Simulation summary

VNiGe in Pnma was studied in PBEsol+DMFT at 600 K with a fixed double counting, paramagnetic, where its charge gap of the paramagnetic DMFT solution equals 0.0 eV, its correlation-induced mass enhancement calculated with DMFT equals 1.67, its Sommerfeld parameter γ per f.u. in dynamical mean-field theory (DMFT) equals 11.6 mJ/(mol K²), its DMFT instantaneous local magnetic moment equals 2.1 μB and its DMFT local moment m_loc on long timescales equals 0.75 μB.

Mn2FeGa3 in P4/mmm was studied in the RPA on formation and cohesion (on r2SCAN's orbitals) (remark: from α-Mn), where its RPA formation energy equals -0.193 eV/atom.

Within DFT (r2SCAN), the (110) surface of Ta4MoFe in P4/mmm is found to have a surface energy σ of 2.8 J/m^2.

Within DFT (r2SCAN), orthorhombic YIrSn in Pnma is found to have a rigidity modulus of 37 GPa and a Young's modulus E of 102 GPa.

Within r2SCAN+rVV10, hexagonal MnNb₃S₆ in P6₃22 is found to have a volume per atom of 18 Å^3/atom.

orthorhombic Ti₂ZnGa₃ in Cmmm was studied in anisotropic Eliashberg theory in r2SCAN, where its Tc within anisotropic Migdal-Eliashberg theory at the r2SCAN level equals 0.0 K.

ZrTaN3 in Pnma was studied in DFT (r2SCAN), where its rigidity modulus equals 150 GPa and its Young's modulus E equals 382 GPa.

Within the RPA on the bulk modulus (on r2SCAN's orbitals), monoclinic HfZrC in C2/m is found to have a random phase approximation (RPA) bulk modulus B of 140 GPa.

Li3AlH6 in R-3 was studied in DFT (r2SCAN), where its compression modulus equals 37 GPa. Experimentally, Li3AlH6 (R-3) has a bulk modulus of 32 GPa (powder, synchrotron X-ray diffraction in a diamond anvil cell).

orthorhombic Mn₃Al₂Ge in Pmmm was studied in DFT (r2SCAN), where its volume per atom equals 14 Å^3/atom.

Zn3Ga in Pm-3m was studied in the RPA on formation and cohesion (on r2SCAN's orbitals), where its RPA cohesive energy equals 1.47 eV/atom and its RPA formation energy equals 0.04 eV/atom.

Within DFT (r2SCAN), rhombohedral Li₆AgCd₂ in R3̄m is found to have a mass per unit volume of 3.97 g/cc, an energy above the convex hull of competing phases of 8 meV atom⁻¹, an E_coh per atom of 1.79 eV/atom and a DOS at the Fermi level of 0.41 per eV per atom.

Within DFT (r2SCAN), the (100) surface of Sr(H2PO2)2 in C2/c is found to have a VBM depth below vacuum of 6.4 eV.

Hg2Zn2TeSe3 in C2 was studied in r2SCAN+rVV10, where its rigidity modulus equals 20 GPa and its Young's modulus E equals 53 GPa.

Within DFT (r2SCAN), orthorhombic AcTaO₄ in Cmc2₁ is found to have a volume per atom of 14 Å^3/atom.

the monoclinic Hf₂CoIn (101̄) surface in C2/m (no spin) was studied in DFT (r2SCAN), where its surface energy σ equals 1.7 J/m^2.

Within DFT (r2SCAN), cubic Rb₂LiSbCl₆ in Fm3̄m is found to have a calculated E_g of 3.2 eV.

monoclinic chromium tetraphosphide in C2/c was studied in DFT (r2SCAN), where its compression modulus equals 96 GPa. Measurements on it find a bulk modulus of 132.3 GPa (powder, X-ray diffraction in a diamond anvil cell).

The (130) surface of Y3CdN in Imma was studied in DFT (r2SCAN), where its work function Φ equals 2.9 eV.

Within DFT (r2SCAN), the (0001) surface of FeCo3Ni3 in P63/m is found to have a work function Φ of 5.0 eV.

Within DFT (r2SCAN), the TlSe-type InGaSe₂ (110) surface is found to have a surface energy σ of 0.1 J/m^2.

Within DFT (r2SCAN), hexagonal Ba₂Pd₁₂Ge₇ in P6̄ is found to have a mass per unit volume of 9.26 g/cc, an energy above the convex hull of competing phases of 46 meV atom⁻¹, an E_coh per atom of 4.41 eV/atom and a DOS at the Fermi level of 0.50 per eV per atom.

Within DFT (r2SCAN), Ti3P-type La₃Ge is found to have a mass per unit volume of 6.28 g/cc, an energy above the convex hull of competing phases of 11 meV atom⁻¹ and an E_coh per atom of 4.49 eV/atom.

Within PET-MAD, CrB-type nickel monoboride (temperature: 1600) is found to have a spread in axial thermal expansivity (largest minus smallest) from 300 to 1600 K, by molecular dynamics with a foundation-model potential of 0.4 ×10⁻⁶ K⁻¹.